intermetallic CrPt2Cd (space group No. 123) by SevenNet-l3i5 (machine-learned potential) => bulk elastic modulus 221 GPa
CdS<sub>2</sub>Sn (space group P-3m1, #164) by PBEsol => bulk elastic modulus 70 GPa
Ag<sub>12</sub>NiPt (space group P-1, #2) by PET-OMat-S (machine-learned potential) => bulk elastic modulus 100 GPa
AlB4N5 (space group I-4m2) by GFN1-xTB (tight binding) => bulk elastic modulus 297 GPa
V3Mn4Ga (space group Pmmm) by MACE-MPA-0 (machine-learned potential) => bulk elastic modulus 210 GPa
PbSrTe<sub>2</sub> (space group P4/mmm, #123) by r2SCAN => bulk elastic modulus 38 GPa
S<sub>2</sub>TeY<sub>2</sub> (space group P-3m1, #164) by PET-OMat-S (machine-learned potential) => bulk elastic modulus 59 GPa
GeSn (space group Pmma, #51) by BLYP => bulk elastic modulus 35 GPa
Ba3Bi2 (space group R-3c) by PBEsol => bulk elastic modulus 21 GPa
AlNb<sub>2</sub>Ta (space group P4/mmm, #123) by r2SCAN => bulk elastic modulus 174 GPa
Sr2CoCuP2 (space group P-6m2) by r2SCAN => bulk elastic modulus 80 GPa
CsI<sub>5</sub>Rb<sub>4</sub> (space group Immm, #71) by r2SCAN => bulk elastic modulus 11 GPa
PdAu6Al (space group I4/mmm) by r2SCAN => bulk elastic modulus 155 GPa
Sc2MnCuSi4 (space group Amm2) by PET-OMat-S (machine-learned potential) => bulk elastic modulus 106 GPa
CoGeRuZr (space group F-43m, #216) by PET-OMat-S (machine-learned potential) => bulk elastic modulus 178 GPa
Pb<sub>7</sub>SSe<sub>4</sub>Te<sub>2</sub> (space group R-3m, #166) by PET-OMat-S (machine-learned potential) => bulk elastic modulus 44 GPa
Al<sub>2</sub>Ir<sub>3</sub>Ta (space group P4/mmm, #123) by PBEsol => bulk elastic modulus 267 GPa
Al<sub>4</sub>Co<sub>2</sub>RhRu (space group I4/mmm, #139) by HSE06 => bulk elastic modulus 211 GPa
Nb<sub>2</sub>Pt (space group P4/nmm, #129) by PBEsol => bulk elastic modulus 215 GPa
CdS<sub>5</sub>Se<sub>3</sub>Zn<sub>7</sub> (space group P3m1, #156) by SevenNet-0 (machine-learned potential) => bulk elastic modulus 63 GPa
BaBi<sub>4</sub>Ga<sub>2</sub>MgSr (space group Cm, #8) by SevenNet-l3i5 (machine-learned potential) => bulk elastic modulus 28 GPa
Al<sub>2</sub>MgY<sub>3</sub> (space group P4/mmm, #123) by PET-MAD-S 1.6 (machine-learned potential) => bulk elastic modulus 54 GPa
Pd<sub>6</sub>Si (space group P4/mmm, #123) by PBEsol => bulk elastic modulus 193 GPa
HfMnIrRh (space group F-43m) by PBEsol => bulk elastic modulus 212 GPa
Bi<sub>2</sub>CsGe<sub>2</sub>K (space group P3m1, #156) by PBEsol => bulk elastic modulus 25 GPa
As<sub>2</sub>Te<sub>3</sub> (space group C2/m, #12) by vdW-DF2 (remark: doubtful: a label or description may not fit the structure that was computed) => bulk elastic modulus 24 GPa; vs experiment: As2Te3 (R-3m): bulk modulus = 37 GPa (295 K, synchrotron powder XRD in a diamond anvil cell)
AgTlO2 (space group R-3m) by PBEsol => bulk elastic modulus 102 GPa
CaI<sub>4</sub>Sn (space group C2/m, #12) by vdW-DF-cx => bulk elastic modulus 15 GPa
ZrGa6 (space group Fm-3m) by r2SCAN => bulk elastic modulus 77 GPa
K<sub>2</sub>O<sub>6</sub>RuSc (space group Fm-3m, #225) by r2SCAN => bulk elastic modulus 145 GPa
In<sub>2</sub>Ta<sub>3</sub>V<sub>3</sub> (space group I4mm, #107) by MACE-MPA-0 (machine-learned potential) => bulk elastic modulus 153 GPa
MgCdSe2 (space group Amm2) by r2SCAN => bulk elastic modulus 27 GPa